formula, space group, method, volume per atom [Å³/atom], experimental value
ScAlO3, R3c, DFT (PBE), 10.0, "ScAlO3 (Pnma): volume = 9.30 Å³/atom (283 K, diffraction)"